DFT results

InAlPAs (Pm) was studied in PBE (remark: doubtful: it includes the strain energy of another functional's geometry), where its heat of formation equals -0.4 eV per atom. rhombohedral NbTaLi2O6 (R3) was studied in GLLB-SC, where its calculated direct gap Eg,dir equals 6.718 eV. ZnV2O6 (C2) (at 15 GPa) was studied in HSE06+D3(BJ), where its calculated direct gap Eg,dir equals 3.533 eV. As measured, ZnV2O6 (C2/m) at ambient pressure has a smallest direct gap of 2.6 eV (powder, diffuse reflectance). Within SevenNet-0 (machine-learned potential), trigonal CrNbTa2N4 (P3m1) (-2.25% isotropic strain within the (11-20) plane) (remark: doubtful: it relaxed to a cell whose proportions differ from the given one's by over 8%) is found to have a volume per atom of 12 Å³/atom. monoclinic Zr3Ge3N8 (C2) was studied in B3LYP, where its calculated energy gap equals 3.1 eV. Within MACE-MPA-0 (machine-learned potential), hexagonal Pd6ZrCaSi4 (P6/mmm) is found to have a volume per atom of 17 Å³/atom. HgMgTe2 (P63mc) was studied in MACE-MPA-0 (machine-learned potential), where its softest optical mode frequency at q = 0 (negative if unstable) equals 19.48 cm-1. ZrHfSe4 (Cmmm) was studied in PET-OMAD-S (machine-learned potential), where its heat of formation equals -1.2 eV per atom. CaZnO2 (P3m1) (-4.5% biaxial strain in the (11-20) plane) was studied in LDA, where its calculated energy gap equals 1.5 eV. Within PBEsol, orthorhombic Al2SiO5 (Cmcm) is found to have a volume per atom of 9 Å³/atom. Measurements on Al2SiO5 (P-1) find a volume of 9.19 Å³/atom (diffraction). tetragonal SnCdO2 (P4/nmm) was studied in vdW-DF-cx, where its calculated direct gap Eg,dir equals 1.252 eV. Ge2Bi2O5 (P-3m1) was studied in rev-vdW-DF2, where its density ρ equals 7.686 g/cc, its average nearest-neighbour interatomic distance equals 2.342 angstrom, its cell length a equals 3.542 angstrom, its c-axis lattice parameter equals 12.79 angstrom and its mean distance d_avg of the 3 nearest atoms from the Bi site equals 2.265 angstrom. tetragonal barium yttrium tantalate (P4/mmm) (ε_[110] = +1%, uniaxial) was studied in CHGNet 0.3.0 (machine-learned potential), where its ΔE vs. the undeformed cell equals 0.970 meV atom⁻¹ and its uniaxial normal stress (compression negative) equals 1.937 GPa. orthorhombic yttrium orthochromite (Pnma) (+3.6% shear deformation between [100] and [001]) was studied in HSE06 (remark: not the ground state), where its maximum atom-resolved spin moment equals 2.854 μB. In the lab, unstrained YCrO3 (orthorhombic perovskite, Pnma) shows an ordered moment of 3 μB (for Cr, neutron diffraction). monoclinic InGa3O6 (Cm) (at 5 gigapascals) was studied in WC, where its volume per atom equals 11 Å³/atom. Within HSE06@PBE, orthorhombic MgGeO2 (Amm2) (at 5 gigapascals) is found to have a calculated direct gap Eg,dir of 2.010 eV. Within r²SCAN, tetragonal NbTaMgO6 (P-421m) (ε_[001] = -2.4%, uniaxial) is found to have a softest optical mode frequency at q = 0 (negative if unstable) of -58.41 cm-1, an average ε∞ of 4.998, a polarization-averaged long-wavelength refractive index of 2.236 and a birefringence n∥ − n⊥ relative to the optic axis of 0.091. hexagonal Ga2TeSe (P63mc) was studied in PBE0@PBE, where its calculated energy gap equals 1.5 eV. When GaTe0.5Se0.5 (alloy, monoclinic, C2/m) is measured, the band gap is 1.8 eV (nanostructure, photoluminescence). Within PBE, tetragonal CoBe3O4 (I-42m) is found to have an elastic modulus C33 of 254.6 GPa, an elastic modulus C44 of 132.7 GPa, a maximum atom-resolved spin moment of 2.258 μB, a Poisson's ratio (Hill) of 0.272, a longitudinal sound speed in the polycrystalline material of 9.139 km/s and a polycrystalline transverse sound velocity of 5.116 km/s. hexagonal CrGaP (P-62m) (constrained to the TiCrP lattice) was studied in PBEsol, where its DOS within ~0.2 eV of EF equals 0.750 states/eV per atom. Bi2RuFeO6 (R3) was studied in MACE-MPA-0 (machine-learned potential) (remark: not the ground state), where its incompressibility equals 103 GPa. Within r²SCAN, cubic Sn3Ga (Fm-3m) is found to have a heat of formation of 0.3 eV per atom. Within PBE0@PBE, CaCN2 (R-3m) (+0.5% biaxial strain in the (0001) plane) is found to have a calculated energy gap of 5.6 eV. tetragonal TiHfMg2O6 (I4mm) was studied in PBE (remark: doubtful: it includes the strain energy of another functional's geometry), where its heat of formation equals -2.7 eV per atom.